First-principles data

Q: What does PET-OMat-S (machine-learned potential) give for famatinite-type Cu3AsSe4 (-1% biaxial strain in the (001) plane)?
A: The strain energy Es is 0.957 meV per atom and the direction-averaged in-plane stress σip (positive for tension) is -0.687 GPa.

Q: What does PET-OMat-S (machine-learned potential) give for Ge4SnC3 [P3m1, #156]?
A: The ΔHf is 0.65 eV atom⁻¹.

Q: What does DFT (PBEsol) give for Ni2AgCuAl2 [Amm2, #38] (+1.2% biaxial strain in the (001) plane)?
A: The maximum first-shell bond length around aluminum is 3.153 Å and the out-of-plane strain ε⊥ for the (001) orientation is -0.607 %.

Task: estimate the PW91 result for GeZrO4 [Cmmm].
Answer: ΔHf -2.44 eV atom⁻¹

Q: What does HSE06 hybrid DFT give for ordered CdS0.5Te0.5 [P3m1, #156] (+0.5% uniaxial strain along [11-20])?
A: The calculated Eg (direct) is 0.859 eV.

Task: estimate the DFT (PBE) result for TmLa [P-6m2, #187] (+3.38% shear strain between [1-100] and [11-20]).
Answer: calculated Eg 0.00 eV

Q: What does DFT (PBE) give for Sr3Zr2S4Te3 [I4mm]?
A: The calculated Eg is 0.00 eV.

Q: What does RPBE+D3 give for ordered AlAs0.75Sb0.25 [Cm, #8] (remark: doubtful: it includes the strain energy of another functional's geometry)?
A: The ΔHf is -0.37 eV atom⁻¹.

Task: estimate the r2SCAN meta-GGA result for ZrNbN2 [Pmmn, #59].
Answer: DOS near EF (about ±0.4 eV) 0.338 states/eV per atom and E − E(Pmma ordering) -34.39 meV per atom

Task: estimate the DFT (PBE) result for PtCd2 [Fm-3m].
Answer: bulk modulus B0 87 GPa

Q: What does revTPSS give for ordered Ta0.5Nb0.5N [P4/mmm, #123]?
A: The ΔHf is -0.99 eV atom⁻¹.

Q: What does r2SCAN+D3(BJ)-ATM give for ordered GaP0.25As0.5Sb0.25 [Amm2, #38]?
A: The calculated Eg (direct) is 0.233 eV.

Task: estimate the DFT (PBEsol) result for B1 carborundum.
Answer: density 4.054 g/cm³, average nearest-neighbor distance 2.018 Å, unit-cell parameter a 4.035 Å and shortest Si–X distance (X any atom) 2.018 Å
In the lab, SiC (hexagonal, P63mc) shows a density of 3.2 g/cm³ (300 K).

Task: estimate the r2SCAN+D4 result for actinium(III) iodide (AcI3) [P63/m, #176].
Answer: static dielectric constant κ 8.8

Q: What does DFT (PBE) give for a sheet of Hf3SnSSe7 (remark: doubtful: it includes the strain energy of another functional's geometry)?
A: The ΔHf is -1.11 eV atom⁻¹.

Task: estimate the PET-OMAD-S (machine-learned potential) result for BaIn2 [P4/nmm, #129].
Answer: volume per atom 33.2 Å³/atom

Task: estimate the PET-OMAD-S (machine-learned potential) result for B2 CuSc [Pm-3m, #221].
Answer: bulk modulus B0 90 GPa

Q: What does Tersoff (force field) give for α-cristobalite silicon(IV) oxide [P41212, #92] (-1% uniaxial strain along [001]) (remark: without LO-TO splitting)?
A: The highest optical phonon frequency at Γ is 1233 cm^-1.
Experimentally, unstrained SiO2 (P41212) has a highest zone-centre phonon of 1196 cm⁻¹ (powder, infrared spectroscopy).

Task: estimate the PET-OMAD-S (machine-learned potential) result for Cr3Si-type Nb3Si (at 2 GPa).
Answer: volume per atom 16.0 Å³/atom
Experimentally, Nb3Si (Pm-3m) at ambient pressure has a volume of 18.79 Å³/atom (diffraction).

Task: estimate the DFT (PBE) result for CaCu5-type YCo5 (-1.5% biaxial strain in the (10-10) plane).
Answer: volume per atom 13.6 Å³/atom
Experimentally, unstrained YCo5 (P6/mmm) has a volume of 14.06 Å³/atom (diffraction).

Task: estimate the DFT-LDA result for a nanosheet of NbWS2Te2 (remark: doubtful: it includes the strain energy of another functional's geometry).
Answer: ΔHf -0.59 eV atom⁻¹

Q: What does DFT (PBEsol) give for SnGe [R3m] (+1.6% biaxial strain in the (0001) plane)?
A: The DOS near EF (about ±0.2 eV) is 0.121 states/eV per atom, the strain energy Es is 4.294 meV per atom and the direction-averaged in-plane stress σip (positive for tension) is 1.586 GPa.

Task: estimate the GFN1-xTB (tight binding) result for ordered Zr0.25Ti0.75O2 [P-4m2, #115].
Answer: conduction-band effective mass 1.15 m0

Q: What does r2SCAN meta-GGA give for SnWO5 [Pmn21, #31]?
A: The conduction-band effective mass is 0.65 m0.